Simulation summary

Formula, Space group, Case, experiment, Method, Result
CuAu-ordered AlGaAs2, P-4m2, -1.5% biaxial strain in the (110) plane, -, r2SCAN, ΔE vs. the undeformed cell 4.020 meV per atom; direction-averaged in-plane stress σip (positive for tension) -1.919 GPa
3R-AgNiO2, -, -2.4% uniaxial strain parallel to [11-20], unstrained AgNiO2 (R-3m): volume 11.45 Å³/atom (diffraction), PBE, cell volume per atom 11.7 Å3/atom